DFT results

Compound; Space group; Case; Theory; Calculated energy band gap [eV]; experimental value
titanium(IV) oxide-II; #60; under biaxial strain of -0.5% in the (001) plane; DD-r2SCANH; 4.3; TiO2 (Pbcn): band gap 3.18 eV (powder, nanostructure, valence-loss EELS and UV-VIS diffuse reflectance)